Simulation summary

HSE06+D3(BJ) gives In2Ga4SeS5 [Cm, monoclinic] (+5.4% [010]/[100] shear strain) a calculated smallest valence-to-conduction band gap at the same k-point of 1.954 eV.
optB88-vdW gives platinum(IV) sulfide [P21/c, monoclinic] a mean atomic volume of 20 Å3/atom. When PtS2 (P-3m1) is measured, the volume is 18.26 Å³/atom (diffraction).
DFT (PBEsol) predicts that Pb3Nb2SnO9 [P-3m1, trigonal] (remark: without LO-TO splitting) has a highest Γ-point phonon frequency of 726 1/cm.
AM05 predicts that Ca2MnCrF10 [P-1, triclinic] (under 6 GPa pressure) has a magnetic moment of 0.5 Bohr magnetons per atom.
HSE06 hybrid DFT predicts that neptunium triiodide [P63/m, hexagonal] has a mean atomic volume of 39 Å3/atom.
PET-OMat-S (machine-learned potential) gives Zn2CrAl3O8 [R-3m, rhombohedral] a G_VRH of 98.21 GPa, an E_Hill of 250.2 GPa, a stiffness matrix element C11 of 327.5 GPa, a stiffness matrix element C12 of 114.7 GPa, a stiffness matrix element C13 of 101.3 GPa and a stiffness matrix element C33 of 372.1 GPa.
DFT (PBEsol) gives NaMgBiI6 [P312, trigonal] a stiffness matrix element C33 of 18.80 GPa, a stiffness matrix element C44 of 5.08 GPa, a polycrystalline Poisson's ratio ν (Hill average) of 0.319, an aggregate compressional wave velocity VP of 2.191 km/s, a shear sound speed (polycrystalline) of 1.130 km/s and a Debye temperature (elastic) of 111.5 K.
BEEF-vdW gives Ge6Se5Te [C2/m, monoclinic] (under 4 GPa pressure) a mean atomic volume of 23 Å3/atom.